DFT results

ScZr$_2$NbO$_8$ in I$\bar{4}$ by r2SCAN → volume per atom 11 Å³/atom
Y$_2$LaNi in P4mm by PBEsol (remark: doubtful) → ρλ product along [001] 17.48 10⁻¹⁶ Ω m²
MgHf4InN2 in P-6m2 by PBEsol → C$_{33}$ 211.7 GPa, C$_{44}$ 82.13 GPa, Poisson's ratio (Voigt–Reuss–Hill average) 0.242, longitudinal sound speed in the polycrystalline material 4.751 km s⁻¹, polycrystalline transverse sound velocity 2.773 km s⁻¹, Debye temperature derived from elastic moduli 358.4 K
NaAg$_2$Cl$_3$ in I4/mmm by HSEsol → calculated VBM–CBM gap 2.7 eV
Pb2SnSSe2 in P-3m1 by HISS → calculated smallest direct gap 0.496 eV
ZrTiPd$_2$Cu$_2$In$_2$ in P$\bar{4}$m2 by LDA → DOS within ~0.2 eV of E$_F$ 0.476 states/eV per atom
ZnAl2O4 spinel in Fd-3m, -1.5% uniaxial strain along [110] by HSE06 (remark: without LO-TO splitting) → highest-frequency Γ mode without LO–TO splitting 791 cm-1; vs experiment: unstrained ZnAl2O4 (Fd-3m): highest zone-centre phonon 758 cm⁻¹ (single crystal, Raman)
AlBNP in Pmc2$_1$, biaxial ε$_∥$ = +3%, (100) plane by PBE0 → calculated smallest direct gap 2.483 eV
Ga2Al2N3Sb in C2 by PET-OMAD-S (machine-learned potential) → volume per atom 14 Å³/atom
AlN in P4$_2$/mnm by MS2 (remark: doubtful: it includes the strain energy of another functional's geometry) → ΔH$_f$ -1.4 eV per atom; vs experiment: AlN (wurtzite, P63mc): formation enthalpy -318.4 kJ/mol (300 K)
PrRuSi in P4/nmm, using the PrCoSi cell parameters by PBEsol → net magnetic moment μ 0.7 μB per atom
SrZn2Y in Fm-3m by r2SCAN → volume per atom 25 Å³/atom
Y$_2$SnTe$_4$ in C2/m by LDA → Debye temperature derived from elastic moduli 184.4 K
BaLaNi$_2$Bi$_2$ in P$\bar{3}$m1 by HISS → calculated VBM–CBM gap 0.0 eV
Ta$_2$V$_3$CN$_4$ in P3m1 by r2SCAN → electron-phonon resistivity at 300 K 41 μΩ-cm
Zr$_2$PtAl$_3$ in Cmmm by HSE06 → ΔH$_f$ -0.8 eV per atom